DFT results

According to PBEsol, RuCoNi2Si8 (R-3m) (-1% uniaxial strain along [1-100]) has an atomic volume of 13.2 Å³/atom.
According to PBEsol, Ga₄In₃PAs₆ (R3m) has an atomic volume of 24.7 Å³/atom.
At the PBEsol level, AgNa₂CsO₂ (I4/mmm) shows an atomic volume of 18.8 Å³/atom.
According to EAM (force field), Cu₃Ti₂ (I4/mmm) ((001) in-plane biaxial strain of +1%) has an atomic volume of 14.3 Å³/atom. In the lab, unstrained Cu3Ti2 (I4/mmm) shows a volume of 13.77 Å³/atom (diffraction).